First-principles data

| compound | symmetry | system | functional | remark | result | experimental value |
|---|---|---|---|---|---|---|
| ordered Hf<sub>0.5</sub>Zr<sub>0.5</sub>SiAs | P4mm, No. 99 | - | r²SCAN | - | directionally averaged bare plasma frequency 5.043 eV; in-plane Drude plasma frequency 5.931 eV; unscreened plasma frequency along c 2.439 eV; direction-averaged resistivity scaling figure of merit (ρ<sub>0λ</sub>) 15.48 10⁻¹⁶ Ω m²; basal-plane resistivity scaling figure of merit (ρ<sub>0λ</sub>) 11.40 10⁻¹⁶ Ω m²; c-axis resistivity–mean free path product 54.62 10⁻¹⁶ Ω m² | - |
| Y<sub>3</sub>ScPt<sub>4</sub>Sb<sub>4</sub> | P-43m, No. 215 | - | GGA-PBEsol | - | electron effective mass 0.08 m_0 | - |
| Pd<sub>2</sub>In<sub>3</sub> | P-3m1, No. 164 | under uniaxial strain of -1.2% in the [0001] direction | GGA-PBEsol | - | electronic density of states near the Fermi level (within about 0.2 eV) 0.299 states/eV per atom; strain energy 1.264 meV per atom; applied uniaxial stress (σ > 0 for tension) -1.484 GPa | - |
| CeCoGe3 | I4mm | -0.5% uniaxial strain along [100] | r²SCAN | - | lowest zone-centre optic mode frequency (negative when imaginary) 103.5 cm⁻¹ | - |
| Co3Ga2B2 | Cmmm | - | GGA-PBEsol | - | V/N 9.7 A^3/atom | - |
| r-BN | R3m | at 1.5 GPa | GFN1-xTB (tight binding) | without LO-TO splitting | highest-frequency Γ mode without LO–TO splitting 1262 cm⁻¹ | BN (rhombohedral, ABC stacking, R3m) at ambient pressure: highest zone-centre phonon = 1366 cm⁻¹ (powder, Raman spectroscopy) |
| Sr<sub>2</sub>CaCo<sub>3</sub>Si<sub>6</sub> | C2/m, No. 12 | - | GGA-PBEsol | - | lowest zone-centre optic mode frequency (negative when imaginary) 85.08 cm⁻¹ | - |
| cubic potassium tetrahydroborate | F-43m, No. 216 | - | r²SCAN | - | V/N 12.0 A^3/atom | KBH4 (P42/nmc): volume = 12.01 Å³/atom (diffraction) |
| Cu<sub>2</sub>Al<sub>3</sub> | P-3m1, No. 164 | - | vdW-DF-cx | - | electronic density of states near the Fermi level (within about 0.2 eV) 0.270 states/eV per atom | - |
| Ba2CaPbTe4 | P2/m | - | LDA | doubtful | electron effective mass 0.38 m_0 | - |
| Ca<sub>2</sub>CoPt<sub>3</sub> | C2/m, No. 12 | - | optB88-vdW | - | total magnetic moment per atom 0.00 μ_B/atom | - |
| CaZnGe | F-43m | on the lattice of CaZnSn | GGA-PBEsol | doubtful | bulk resistivity at room temperature 89.9 μΩ-cm | - |
| LaTaN2S | P4mm | - | PET-OMat-S (machine-learned potential) | - | V/N 18.1 A^3/atom | - |
| ordered Sn<sub>0.6</sub>Si<sub>0.3</sub>Ge<sub>0.1</sub> | R3m, No. 160 | - | HSE | - | calculated direct band gap 0.162 eV | - |
| SnSi3 | P-6m2 | - | GGA-PBEsol | - | lowest zone-centre optic mode frequency (negative when imaginary) 46.98 cm⁻¹ | - |
| NbSiBi | P4/nmm, No. 129 | - | BLYP | - | ΔH<sub>f</sub> 0.01 eV per atom | - |